r2SCAN+rVV10 gives a tetragonal Li3PS4(101) slab (I-42m, tetragonal) (remark: about 1.1 eV more on a face of like energy) a semilocal electron affinity of 2.88 eV and a semilocal ionisation energy of 6.14 eV. DFT (r2SCAN) gives a monoclinic Mo13O33(20-1) slab (C2, monoclinic) a surface energy of 0.77 J/m2. G0W0 from r2SCAN, with the vacuum from r2SCAN predicts that an akermanite MgCa2Si2O7(001) slab has an ionisation energy by G0W0 at the most stable face of 5.99 eV and an electron affinity by G0W0 at the most stable face of -1.72 eV. r2SCAN+rVV10 gives orthorhombic GeTe3 (Pmm2, orthorhombic) a density of 6.26 g/cm³, an energy above competing phases of 94 meV/atom, a cohesive energy of 2.81 eV/atom and a states at Fermi level of 0.35 per eV per atom. DFT (r2SCAN) predicts that tetragonal NiTiMg (P4/nmm, tetragonal) has a formation energy of -0.23 eV/atom. hybrid DFT (HSE06) predicts that orthorhombic HfO2 (Pbcn, orthorhombic) has a calculated band gap of 6.40 eV. In the lab, HfO2 (phase not stated) shows a band gap of 5.8 eV (approximate value). DFT (r2SCAN) gives orthorhombic W3Ta2HfN3 (Pmmn, orthorhombic) a shear modulus of 186 GPa and a Young's modulus of 468 GPa. DFT (r2SCAN) predicts that a tetragonal ZnTi4Ge7(116) slab (I-4m2, tetragonal) has a work function of 4.37 eV. DFT (r2SCAN) gives a monoclinic Ge5Te6(20-1) slab (C2/m, monoclinic) a surface energy of 0.21 J/m2. DFT (r2SCAN) gives Ti3Cu (P4/mmm) a density of 5.48 g/cm³, an energy above competing phases of 37 meV/atom, a cohesive energy of 4.54 eV/atom and a states at Fermi level of 0.72 per eV per atom. G0W0 from r2SCAN (with r2SCAN's spin-orbit coupling added) gives tetragonal TiCdLi2O4 (I-42m, tetragonal) a calculated least direct gap by G0W0 with spin-orbit coupling of 5.84 eV and a calculated excess of the least direct gap over the band gap by G0W0 with spin-orbit coupling of 0.76 eV. DFT (r2SCAN) predicts that monoclinic NiHf2Si2 (C2/m, monoclinic) has a shear modulus of 90 GPa and a Young's modulus of 230 GPa. RPBE predicts that a CrSi2-type NbGe2(11-21) slab (remark: on (11−21), next to Ge and Nb) has a barrier to splitting adsorbed N2 in RPBE of 2.00 eV, a barrier to splitting gaseous N2 in RPBE of 1.42 eV, an energy of N2's fragments side by side in RPBE of -0.34 eV and a transition-state energy for splitting N2 in RPBE of 1.423 eV. r2SCAN+rVV10 gives orthorhombic Cu2Ca3O5 (Immm, orthorhombic) a largest atomic moment of 0.48 μB, a magnetisation of 0.00 T and a lead of parallel spins over the best other order of -85 meV per magnetic atom. r2SCAN+rVV10 predicts that tetragonal La2CaTe4 (I-42d, tetragonal) has a bulk modulus of 49 GPa. DFT (r2SCAN) predicts that rhombohedral AlCoFe14 (R3m, rhombohedral) has a formation energy of -0.08 eV/atom. DFT (r2SCAN) predicts that La3ZrIn12 (P4/mmm) has a net magnetic moment of 0.00 μB/atom. DFT (r2SCAN) predicts that B in an interstitial position in antifluorite Mg2Ge (Fm-3m, cubic) has a volume that one added B atom takes up of 15.6 Å³ and a change of the cell's net moment with one B atom added of 0.00 μB. r2SCAN+rVV10 gives orthorhombic RhLa2Si (Amm2, orthorhombic) a calculated band gap of 0.00 eV. DFT (r2SCAN) gives GdGaAl (P-6m2) an elongation of the equilibrium shape of 1, a flatness of the equilibrium shape of 1.13, a mean surface energy of the equilibrium shape of 1.221 J/m², a formation energy of a 5 nm particle of -0.414 eV per atom and a sphericity of the equilibrium shape of 0.93. DFT (r2SCAN) predicts that TaCuGa2 (P4/mmm) has a mean energy of a set of vacancies of 0.82 eV. DFT (r2SCAN) gives orthorhombic Al5Cu2Y (Immm, orthorhombic) a density of 4.37 g/cm³, an energy above competing phases of 12 meV/atom, a cohesive energy of 4.11 eV/atom and a states at Fermi level of 0.27 per eV per atom. DFT (r2SCAN) predicts that the (113) surface of Fe5Ni3 (P4/mmm) has a surface energy of 2.49 J/m2. DFT (r2SCAN) gives orthorhombic FeErO3 (Pnma, orthorhombic) (remark: 4f moments left out) a largest atomic moment of 3.80 μB, a magnetisation of 0.00 T and a lead of parallel spins over the best other order of -279 meV per magnetic atom. When it is measured, the ordered moment is 5.8 μB (for Er, 1.25 K, neutron powder diffraction) and the saturation magnetisation is 0.008093 T (weak ferromagnetism of canted antiferromagnet).